Simulation summary

1. KNiCl3 in Pm-3m: DFT-PBEsol (remark: not the ground state; doubtful; without LO-TO splitting) highest optical phonon frequency at Γ 271 cm⁻¹
2. trigonal Ru₃MoN₂ in P3m1: DFT-HSE06 (remark: without LO-TO splitting) highest optical phonon frequency at Γ 520 cm⁻¹
3. tetragonal ordered Hg₀.₂₅Zn₀.₇₅Se in P4̄m2: PET-OMat-S (machine-learned potential) (remark: without LO-TO splitting) highest optical phonon frequency at Γ 216 cm⁻¹
4. trigonal Hf₃TaBi₂As₂ in P3m1: PET-OMAD-S (machine-learned potential) (remark: without LO-TO splitting) highest optical phonon frequency at Γ 266 cm⁻¹
5. orthorhombic Hf₃NiC in Cmcm: DFT-PBEsol (remark: without LO-TO splitting) highest optical phonon frequency at Γ 574 cm⁻¹
6. orthorhombic PZT 50/50 in Pmm2: MACE-MPA-0 (machine-learned potential) (remark: doubtful: it relaxed to a cell whose proportions differ from the given one's by over 8%; without LO-TO splitting) highest optical phonon frequency at Γ 739 cm⁻¹
7. tetragonal Pt₂Pd₃Cu in P4/mmm: PET-OMat-S (machine-learned potential) (remark: without LO-TO splitting) highest optical phonon frequency at Γ 221 cm⁻¹
8. rhombohedral Fe₃Co₂Al₃ in R3m: MACE-MPA-0 (machine-learned potential) (remark: without LO-TO splitting) highest optical phonon frequency at Γ 340 cm⁻¹
9. monoclinic K₂TaNbO₆ in Cm, uniaxially strained by +1% along [001]: DFT-PBEsol (remark: without LO-TO splitting) highest optical phonon frequency at Γ 824 cm⁻¹
10. hexagonal BaRh₃Ge₂ in P6/mmm: PET-OMAD-S (machine-learned potential) (remark: without LO-TO splitting) highest optical phonon frequency at Γ 249 cm⁻¹
11. tetragonal sulfur in I4/mmm: rVV10 (remark: without LO-TO splitting) highest optical phonon frequency at Γ 699 cm⁻¹ [lab value: S (Fddd): highest zone-centre phonon = 476.8 cm⁻¹ (vibrational spectroscopy below 20 K)]
12. Co2In2Cu in R3m: MACE-MPA-0 (machine-learned potential) (remark: without LO-TO splitting) highest optical phonon frequency at Γ 207 cm⁻¹
13. trigonal SrRh₂Se₆ in P3̄1m: MACE-MPA-0 (machine-learned potential) (remark: without LO-TO splitting) highest optical phonon frequency at Γ 175 cm⁻¹
14. tetragonal MnPt₅Zn₄ in P4/mmm: MACE-MPA-0 (machine-learned potential) (remark: without LO-TO splitting) highest optical phonon frequency at Γ 233 cm⁻¹
15. Ni2SiGe in Fm-3m, at 12 GPa: MACE-MPA-0 (machine-learned potential) (remark: without LO-TO splitting) highest optical phonon frequency at Γ 267 cm⁻¹
16. rhombohedral Ca₄HgPb₂ in R3̄m: DFT-PBEsol (remark: without LO-TO splitting) highest optical phonon frequency at Γ 170 cm⁻¹
17. Mo2Co in I4/mcm: EAM (force field) (remark: without LO-TO splitting) highest optical phonon frequency at Γ 347 cm⁻¹
18. tetragonal Sc₄ZrAg in P4/mmm: DFT-HSE06 (remark: without LO-TO splitting) highest optical phonon frequency at Γ 193 cm⁻¹
19. rhombohedral In₂MoWN₆ in R3: DFT-PBEsol (remark: without LO-TO splitting) highest optical phonon frequency at Γ 911 cm⁻¹
20. Fe7Si in I4/mmm: PET-OMat-S (machine-learned potential) (remark: without LO-TO splitting) highest optical phonon frequency at Γ 338 cm⁻¹
21. monoclinic ZnPbHg₆S₈ in Pm: PET-OMAD-S (machine-learned potential) (remark: without LO-TO splitting) highest optical phonon frequency at Γ 293 cm⁻¹
22. tetragonal Sr₂ZrPd₃Sb₄ in P4̄m2: MACE-MPA-0 (machine-learned potential) (remark: without LO-TO splitting) highest optical phonon frequency at Γ 171 cm⁻¹
23. LaAuCdAs2 in P3m1: DFT-PBEsol (remark: without LO-TO splitting) highest optical phonon frequency at Γ 177 cm⁻¹
24. hexagonal close-packed magnesium: DFT-PBEsol (remark: without LO-TO splitting) highest optical phonon frequency at Γ 253 cm⁻¹ [lab value: highest zone-centre phonon = 241 cm⁻¹ (hcp, 290 K, Γ3+ mode, from force-constant fit to measured phonon data)]